DFT results

| Compound | Space group | Case | experiment | Functional | Remark | Result |
|---|---|---|---|---|---|---|
| Ba2SrSc4O9 | #166 | - | - | B3PW91 | doubtful: it includes the strain energy of another functional's geometry | energy relative to the composition-weighted average of Ba3Sc4O9 and Sr3Sc4O9 in their R-3m forms 12.60 meV per atom |
| gray selenium | - | - | a = 4.368, c = 4.958 Å (trigonal chain structure, x-ray diffraction), density = 4.79 g/cm³ (α, blue, hexagonal, 293 K) | r2SCAN+D3(BJ) | - | unit cell dimension a 4.326 Å; unit-cell edge length c 5.022 Å; calculated density 4.835 g cm⁻³; mean nearest-neighbor separation 2.383 Å; minimum distance from Se to its nearest neighbors 2.383 Å; maximum first-shell Se–neighbour separation r_max 2.383 Å |
| β′-AuZn | - | - | volume = 15.48 Å³/atom (diffraction) | LDA | - | cell volume per atom 14.9 Å3/atom |
| AlIn2Se2P2 | #12 | - | - | PBEsol | - | density of states within about 0.2 eV of the Fermi energy 0.433 states/eV per atom |
| NiCuC4N4 | #63 | - | c = 6.18 Å (295 K, powder X-ray diffraction, on the paper's own axes) | r2SCAN+D3(BJ) | doubtful: two programs disagree under rVV10 | unit-cell edge length c 6.041 Å |
| In2Al5Sb7 | #119 | - | - | PBEsol | - | lowest zone-center optical phonon frequency (negative if imaginary) 32.64 cm^-1 |
| In2BP3 | #119 | +1.5% uniaxial strain parallel to [001] | - | SOGGA | - | E_strain 1.496 meV per atom; σ (uniaxial, tension positive) 1.675 GPa |
| Cu2Zn3 | #164 | - | - | PET-OMAD-S (machine-learned potential) | - | bulk modulus 101 GPa |